compound; symmetry; system; theory; remark; result; experiment
Sn4S3Se3Te2; P3m1, trigonal; cell parameters taken from Mo4S3Se3Te2; optB88-vdW; -; electronic DOS in a window of about ±0.4 eV centered on the Fermi energy 0.454 states/eV per atom; -
GeSb2SeTe3; Imm2, orthorhombic; -; PET-OMat-S (machine-learned potential); -; heat of formation -0.07 eV/atom; -
VAgSe2; R-3m, rhombohedral; -; DFT (PBEsol); not the ground state; "DOS at the Fermi level 1.058 states/eV per atom; Fermi-surface average of v_F 1.538 10⁵ m/s; spin polarisation near the Fermi level 99.23 %; highest spin magnetic moment among all atomic sites 1.755 μB"; -
ordered Mg0.5Zn0.5Se; R3m, rhombohedral; -; DFT (LDA); -; bulk elastic modulus 60 GPa; -
hexagonal Co2Ge; P63/mmc, hexagonal; -; DFT (PBE); -; "lattice parameter a 4.000 Å; c 5.006 Å; mass density 9.120 g/cm³; average distance from each atom to its closest neighbor 2.374 Å"; a = 3.92, c = 5 Å (NiAs type), density 8.91 g/cm³ (hexagonal)
InScYN3; P3m1, trigonal; -; DFT (PBE); -; mean atomic volume 13.1 Å³/atom; -
NiCoVSi3; R3m, rhombohedral; +1.2% uniaxial strain parallel to [0001]; DFT (r2SCAN); -; mean transverse strain ε_trans -0.288 %; -
MoCrO6; Pm, monoclinic; -; rVV10; -; heat of formation -1.88 eV/atom; -
Al3Cu3Ag2; C2/m, monoclinic; pressure: 4 GPa; DFT (PBEsol); -; mean atomic volume 13.7 Å³/atom; -
CSi5; P3m1, trigonal; -; GFN1-xTB (tight binding); -; elastic constant C44 45.36 GPa; -
Sn2In3; Fmmm, orthorhombic; (001)-plane biaxial strain: +2.4%; DFT (PBEsol); -; "electronic DOS in a window of about ±0.2 eV centered on the Fermi energy 0.506 states/eV per atom; mean in-plane stress σ_∥ (positive = tensile) 0.550 GPa"; -
La3Ge2N3O4; Immm, orthorhombic; -; PET-OMAD-S (machine-learned potential); -; bulk elastic modulus 212 GPa; -
HgAl2S4; I-4; -; SCAN; doubtful: it includes the strain energy of another functional's geometry; heat of formation -1.00 eV/atom; -
AlZr2; I4/mcm, tetragonal; (001) biaxial strain, ε_∥ = +1%, ε_⊥ = 0; DFT (r2SCAN); -; "electronic DOS in a window of about ±0.2 eV centered on the Fermi energy 1.036 states/eV per atom; E(ε) − E(0) 3.037 meV atom⁻¹; mean in-plane stress σ_∥ (positive = tensile) 2.131 GPa"; -
BiGaNi2; Pmn21, orthorhombic; -1.5% uniaxial strain parallel to [001]; DFT (PBE); -; mean atomic volume 16.3 Å³/atom; -
inverse perovskite PbBa3O; -; -; DFT (PBEsol); -; mean atomic volume 32.2 Å³/atom; volume 32.54 Å³/atom (diffraction)
ZnHgMg2S4; Cm, monoclinic; -; PBE0; -; calculated minimum direct band gap 3.044 eV; -
MnNaKF4; P4/mmm, tetragonal; -; PBE+U; -; "lattice parameter a 4.211 Å; c 12.83 Å"; -
Cu2CsBr3; Cmcm, orthorhombic; +0.5% uniaxial strain parallel to [010]; PBE+D3(BJ); -; calculated energy band gap 1.47 eV; unstrained Cu2CsBr3 (Cmcm): optical gap 3.89 eV (powder, photoluminescence excitation peak at room temperature)
MnPdSb; F-43m, cubic; cell parameters taken from NiMnSb; WC; -; magnetic moment 1.33 μB per atom; unstrained MnPdSb (C1b, F-43m): saturation moment per atom 1.32 μB
ZrSiO4; I41md, tetragonal; -; DFT (PBEsol); -; mean atomic volume 10.3 Å³/atom; ZrSiO4 (I41/amd): volume 10.88 Å³/atom (diffraction)
MnP-type CoAs; -; -; SevenNet-l3i5 (machine-learned potential); -; heat of formation -0.33 eV/atom; formation enthalpy -40.6 kJ/mol (298.15 K)
SnGe3Se4; Pm; -1.2% uniaxial strain along [010]; rev-vdW-DF2; -; "longest Ge–X distance (X = first-shell neighbor) 2.617 Å; mean transverse strain ε_trans 0.500 %"; -
CsGeClI2; P4/mmm, tetragonal; -; PET-MAD-S 1.6 (machine-learned potential); -; heat of formation -1.20 eV/atom; -